DFT results

With DFT (PBEsol), we obtain for Bi4SeS3I4 in Pm (remark: doubtful) a hole mass (harmonic mean over directions) of 1.533 m_e.
Calculations on a neutral vacancy on the Zr sublattice (V_Zr) in PbFCl-type zirconium oxysulfide (48-atom cell, from the pure elements) with MACE-MPA-0+D3(BJ) (machine-learned potential) yield a defect formation energy of 6.19 eV.
Calculations on Li3InGa in R3m with PET-OMAD-S (machine-learned potential) yield a shear modulus (Hill average) of 25.35 GPa, a Young's modulus (Hill average) of 61.41 GPa, an elastic constant C11 of 86.31 GPa, an elastic constant C12 of 17.60 GPa, an elastic constant C13 of 6.61 GPa and an elastic constant C33 of 85.10 GPa.
Calculations on Mg3Zn2O5 in C2/m with rigid-ion Morse (force field) yield a lowest optical phonon at the zone centre (negative if imaginary) of 147.2 cm⁻¹.
With DFT (PBE), we obtain for Cd4S2TeSe in Pm an energy of mixing from Cd2SSe and Cd2STe in the P3m1 structure of 2.062 meV/atom.
Calculations on PdNiGeSi in Pmn21 with DFT (PBE) yield an energy of formation of -0.40 eV per atom.
As measured, V2B3 (Cmcm) has a = 3.06, b = 18.429, c = 2.984 Å (diffraction, on the paper's own axes). Calculations on V2B3 in Cmcm with DFT (PBE) yield a lattice constant a of 3.036 Å, a lattice constant b of 18.40 Å, a lattice constant c of 2.978 Å, a density of 5.363 g/cm³, a mean distance to the nearest neighbour of 1.944 Å and a shortest distance between two atoms of 1.724 Å.
With HSE06@PBE, we obtain for the (010) surface of MgZn2Se3 in Imm2 (12.2 Å film) a calculated smallest direct gap of 2.945 eV.
With rVV10, we obtain for a (110)-oriented surface of B1 lanthanum monotelluride (6.8 Å film) (remark: doubtful) a density of states within about 0.2 eV of the Fermi level of 0.779 states/eV per atom.
With DFT (PBE), we obtain for BiSbCr2O6 in R3 a calculated band gap of 0.26 eV.
With DFT (PBE), we obtain for ordered W0.5Mo0.5O2 in Cm (remark: doubtful: it includes the strain energy of another functional's geometry) an energy of formation of -1.92 eV per atom.
With DFT (PBE), we obtain for a Ga-for-Cd substitution (Ga_Cd) in zinc-blende cadmium oxide (1 in 16) a lattice constant a of 5.118 Å, a mean distance from the doped site to its 4 nearest neighbours of 1.909 Å and a change in volume per atom of -2.085 %.